{"formula": "YAl3N4", "sg": "C2/m", "case": "(100) surface, 19.8 Å film", "xc": "GGA-PBEsol", "ionization potential [eV]": 3.69}
{"formula": "orthorhombic GeS", "case": "nanosheet, 4-layer slab", "xc": "vdW-DF", "ionization potential [eV]": 5.10, "lab value": "GeS (orthorhombic (GeS-type, Pnma)): ionisation energy 5.7 eV (photoemission)"}
{"formula": "WMoTe2Se2", "case": "nanosheet", "xc": "LAK", "ionization potential [eV]": 4.91}
{"formula": "Cd3SSe2", "sg": "I-4m2", "case": "(100) surface, 8.6 Å film", "xc": "GGA-PBEsol", "ionization potential [eV]": 5.78}
{"formula": "monoclinic WMoO4", "sg": "Cm", "case": "nanosheet, 1-layer-thick film", "xc": "r²SCAN+D3(BJ)", "ionization potential [eV]": 6.74}
{"formula": "orthorhombic Ge2Si", "sg": "Pmn2_1", "case": "(1 0 0) slab, hydrogen-terminated film, 4.0 Å thick", "xc": "PW91", "ionization potential [eV]": 5.05}
{"formula": "hexagonal ZnTe", "sg": "P6_3mc", "case": "(10-10) slab, 11.1 Å thick", "xc": "HSE06@PBE", "ionization potential [eV]": 5.63, "lab value": "ZnTe (cubic): ionisation energy 5.76 eV (298 K, photoelectric threshold)"}
{"formula": "2H-WTe2", "sg": "P6_3/mmc", "case": "nanosheet, 1-layer-thick film", "xc": "DFT-LDA", "ionization potential [eV]": 4.91}